Calculated properties

At the N12 level, Cd1 Se1(001) surface (P4_2/mnm, #136) (10.8 Å slab) shows an ionization potential (IP) of 5.4 eV. Measurements on Cd1 Se1 (P63mc) find an ionisation energy of 6.62 eV (photoemission).
According to r2SCAN+SOC, the neutral Rh vacancy in Hf1 Mg2 Rh4 Zr1 (P4/mmm, #123) (32-atom cell, μi = μi(pure element)) (remark: doubtful: it includes the strain energy of another functional's geometry) has a defect formation energy of 2.7 eV.